Computed values

Crystal	Space group	Case	Functional	Remark	Result	expt.
InGaNSb	Pmm2, #25	-	DFT-PBEsol	-	bulk modulus K 76 GPa	-
ZrCuPb2	P4/nmm, #129	+3.6% biaxial strain in the (001) plane	MACE-MPA-0 (machine-learned potential)	-	atomic volume 23 A^3/atom	-
LuSc3AlN5	R3m, #160	-	MACE-MPA-0 (machine-learned potential)	-	Hill-averaged shear modulus GH 145.1 GPa; Young's modulus (Voigt–Reuss–Hill average) 352.2 GPa; second-order elastic constant C11 402.5 GPa; second-order elastic constant C12 116.8 GPa; second-order elastic constant C13 87.40 GPa; second-order elastic constant C33 456.1 GPa	-
calcite-type nickel carbonate	-	+1% biaxial strain in the (0001) plane, other dimensions held	DFT-PBE	-	maximum local spin moment 1.589 μB; strain energy 1.512 meV/atom; average of the two in-plane principal stresses (tension taken as positive) 3.436 GPa	NiCO3 (R-3c): ordered moment 1.9 μB (for Ni, at 4.5 K, by neutron diffraction, on a powder)
In2GaPAs2	Imm2	-	DFT-PBE	-	minimum optical phonon frequency ω_min at the Γ point (imaginary modes negative) 50.02 cm-1	-
CoRhAl2	P4/mmm	on the lattice of RuRhAl2	DFT (LDA)	-	total magnetic moment per atom 0.0 μB/atom	-
Ga5P4As	R3m, #160	-	DFT-PBEsol	-	computed energy band gap 1.3 eV	Ga5P4As (alloy, F-43m): band gap 2.2 eV (300 K)
Sr2HfTiO6	I4/m, #87	-	DFT-PBE	doubtful	electron band mass 0.81 m_e	-